r²SCAN run on trigonal CrCdInF₆ (space group P312, trigonal) (remark: doubtful: two programs disagree under PBEsol) finished: lattice constant c = 5.639 Å
r²SCAN run on tetragonal RuO₂ (space group P4₂/mnm, tetragonal), uniaxially strained by +0.5% along [100] finished: lattice constant c = 3.105 Å, density = 7.083 g/cm³, mean distance to the nearest neighbour = 1.935 Å, shortest distance from Ru to its first shell of neighbours = 1.935 Å, longest distance from Ru to its first shell of neighbours = 1.984 Å, mean transverse strain = -0.220 %; vs expt.: unstrained RuO2 (P42/mnm): density 7 g/cm³; unstrained RuO2 (tetragonal, P42/mnm): a = 4.51, c = 3.11 Å
r²SCAN run on hexagonal Ba₂LiAuAs₂ (space group P-6m2, hexagonal), (10-10) plane strained biaxially by -2% finished: lattice constant c = 8.828 Å, density = 6.536 g/cm³, mean distance to the nearest neighbour = 2.886 Å, shortest distance from As to its first shell of neighbours = 2.613 Å, longest distance from As to its first shell of neighbours = 2.691 Å, strain normal to the (10-10) plane = 1.156 %
r²SCAN run on trigonal RbCdBiF₆ (space group P312, trigonal) (remark: doubtful: two programs disagree under PBEsol) finished: lattice constant c = 5.700 Å
r²SCAN run on tetragonal Fe₃N₂ (space group I4/mmm, tetragonal), uniaxially strained by +1.5% along [100] (remark: not the ground state; doubtful: the cells may be in different spin or electronic states, so their differences needn't come from the stated change) finished: lattice constant c = 11.62 Å, density = 6.569 g/cm³, mean distance to the nearest neighbour = 1.934 Å, shortest distance from Fe to its first shell of neighbours = 1.848 Å, longest distance from Fe to its first shell of neighbours = 2.089 Å, mean transverse strain = -0.474 %
r²SCAN run on tetragonal perovskite PbTiO₃, (110) plane strained biaxially by +3% (remark: doubtful: two programs disagree under PBEsol) finished: lattice constant c = 4.487 Å; vs expt.: unstrained PbTiO3 (P4mm): a = 3.904, c = 4.157 Å (295 K, experimental ambient value quoted from Joseph et al.)
GGA-PBEsol run on tetragonal Li₃UO₄ (space group I4/mmm, tetragonal), uniaxially strained by +2% along [100] finished: lattice constant c = 8.334 Å, density = 6.420 g/cm³, mean distance to the nearest neighbour = 2.056 Å, shortest distance from O to its first shell of neighbours = 1.995 Å, longest distance from O to its first shell of neighbours = 2.267 Å, mean transverse strain = -0.478 %
r²SCAN run on tetragonal SnPbTi₂O₆ (space group P4mm, tetragonal) (remark: doubtful) finished: lattice constant c = 9.145 Å, mean distance from the Sn site to its 12 nearest neighbours = 2.832 Å